ZrSnS2Se2 (Pm) by PBE+D3(BJ) => density 4.974 g/cm³, mean distance to the nearest neighbour 2.584 Å, lattice constant a 5.939 Å, lattice constant b 3.693 Å, lattice constant c 6.578 Å, β of the conventional cell 91.29 °
CsCl-type MgLa by DFT-PBE => density 4.348 g/cm³, mean distance to the nearest neighbour 3.434 Å, lattice constant a 3.965 Å, mean distance from the La site to its 8 nearest neighbours 3.434 Å [experiment: a = 3.97 Å (diffraction)]